{"formula": "NbW3Se5Te3", "sg": "P3m1", "xc": "HSEsol", "electronic density of states near the Fermi level (within about 0.4 eV) [states/eV per atom]": 0.210}
{"formula": "Ag2CdGeS4", "sg": "Pmn2_1, orthorhombic", "case": "Mo(Ag), substitution level 1/8", "xc": "PBEsol", "ΔE_sub [eV]": 2.12}
{"formula": "Ba2IrO6", "sg": "P63mc", "xc": "r2SCAN+SOC", "electronic density of states near the Fermi level (within about 0.4 eV) [states/eV per atom]": 0.529}
{"formula": "(001) Ca2MgS3 surface", "sg": "Immm, orthorhombic", "case": "11.6 Å thin film", "xc": "PET-OMat-S+D3(BJ) (machine-learned potential)", "specific surface energy [J/m²]": 1.14}
{"formula": "In4AlPSb4", "sg": "Imm2, orthorhombic", "xc": "PBEsol", "minimum optical phonon frequency ω_min at the Γ point (imaginary modes negative) [1/cm]": 32.99}
{"formula": "(10-10) hexagonal GdPdAl surface", "case": "18.5 Å thin film", "xc": "PBEsol", "theoretical energy gap [eV]": 0.00}
{"formula": "Fe4PtNi", "case": "(110) film, about 8 Å thick (on the ordered crystal's own axes), with Cu for the outermost Fe", "xc": "HSE06", "net magnetic moment μ [μB/atom]": 1.23}
{"formula": "purple plague (AuAl2)", "case": "Sn(Al), substitution level 1/16", "xc": "PBEsol+D3", "ΔE_sub [eV]": 0.62}
{"formula": "Al3P2As", "sg": "Pm", "case": "Sn substituting for Al (site 5 of 6), 1 in 12", "xc": "HSE06", "theoretical maximum gap around the Fermi energy [eV]": 1.892, "theoretical HOMO-LUMO energy gap ΔEHL [eV]": 0.000}
{"formula": "(110) pyrite PdN2 surface", "case": "3.4 Å thin film", "xc": "HSE03", "ionisation energy [eV]": 4.68}
{"formula": "La2Rh2Pd4B", "sg": "P4/mmm", "case": "In substituting for Pd (13-fold site), 1 in 16", "xc": "PBEsol", "electronic density of states near the Fermi level (within about 0.4 eV) [states/eV per atom]": 0.122}
{"formula": "Ti4BN2", "sg": "Cmcm", "xc": "PBEsol", "electronic density of states near the Fermi level (within about 0.4 eV) [states/eV per atom]": 0.480}
{"formula": "LiRhSe2", "sg": "P-3m1", "xc": "PBEsol", "remark": "without LO-TO splitting", "highest-frequency Γ mode without LO–TO splitting [1/cm]": 311}
{"formula": "PbTi3O7", "sg": "P2_1/m, monoclinic", "case": "Sb(Pb), substitution level 1/4", "xc": "r2SCAN", "ΔE_sub [eV]": 1.28}
{"formula": "Sc8C2Bi3Pb", "sg": "Amm2", "xc": "HSE06", "E_form [eV per atom]": -0.83}
{"formula": "(11-20) LaSeF surface", "sg": "P6_3/mmc, hexagonal", "case": "6.3 Å thin film", "xc": "r2SCAN", "ionisation energy [eV]": 4.82}
{"formula": "InCrS3", "sg": "Cmc2_1, orthorhombic", "xc": "HSE06", "net magnetic moment μ [μB/atom]": 0.60}
{"formula": "ordered Nb2Se0.5S0.5", "sg": "Imma, orthorhombic", "xc": "r2SCAN", "remark": "doubtful: it includes the strain energy of another functional's geometry", "E_form [eV per atom]": -0.69}
{"formula": "V2MoFe", "sg": "Fm-3m, cubic", "xc": "PBEsol", "electronic density of states near the Fermi level (within about 0.4 eV) [states/eV per atom]": 0.771}
{"formula": "BaSrUCoO6", "sg": "F-43m, cubic", "xc": "GAM", "E_form [eV per atom]": -2.28}
{"formula": "Y2ZnAl", "sg": "Fm-3m, cubic", "case": "Ga(Zn), substitution level 1/8", "xc": "HSE06", "ΔE_sub [eV]": -0.52}
{"formula": "Co5Ni2Ga", "sg": "Amm2, orthorhombic", "case": "Pb(Ga), substitution level 1/4", "xc": "r2SCAN", "ΔE_sub [eV]": 2.64}
{"formula": "TaNb11", "sg": "Immm", "case": "(001) surface, 4.9 Å film", "xc": "r2SCAN", "electronic density of states near the Fermi level (within about 0.2 eV) [states/eV per atom]": 0.767}
{"formula": "MnFe2Al", "sg": "Fm-3m, cubic", "case": "Zn(Mn), substitution level 1/8", "xc": "PBEsol+DMFT", "remark": "not the ground state", "largest paramagnetic-state d-shell local moment at long times [μ_B]": 2.916, "max. instantaneous d moment [μ_B]": 3.230}
{"formula": "ZnGeSbAs", "sg": "I2_12_12_1, orthorhombic", "xc": "HSE06", "volume per atom [Å³/atom]": 25.5}
{"formula": "Ti3FeAl3Si2", "sg": "P-62m, hexagonal", "xc": "HSE06", "electronic density of states near the Fermi level (within about 0.4 eV) [states/eV per atom]": 0.445}
{"formula": "Gd2ZnO4", "sg": "C2/m, monoclinic", "case": "V(O)[0] (site 3 of 4), 28-atom cell, chemical potentials of the pure elements", "xc": "r2SCAN", "E_form [eV]": 4.60}
{"formula": "Ni2Mo3O8", "sg": "P6_3mc, hexagonal", "xc": "LDA", "remark": "doubtful", "theoretical maximum gap around the Fermi energy [eV]": 0.231, "measured": "band gap 1.7 eV (polar hexagonal A2Mo3O8 (kamiokite type), single crystal, optical transmittance)"}
{"formula": "LiRuO3", "sg": "R-3c, rhombohedral", "xc": "r2SCAN", "cell length a [Å]": 5.063, "c [Å]": 12.99}
{"formula": "ZrVSb", "sg": "I4/mmm, tetragonal", "xc": "HSE06", "remark": "doubtful: it includes the strain energy of another functional's geometry", "E_form [eV per atom]": -0.62}
{"formula": "Zn3Al2Sn3N8", "sg": "Pm", "xc": "OFR2", "electronic density of states near the Fermi level (within about 0.4 eV) [states/eV per atom]": 0.109}
{"formula": "V2AgS4", "sg": "Imm2, orthorhombic", "xc": "PET-MAD-S 1.6 (machine-learned potential)", "volume per atom [Å³/atom]": 19.3}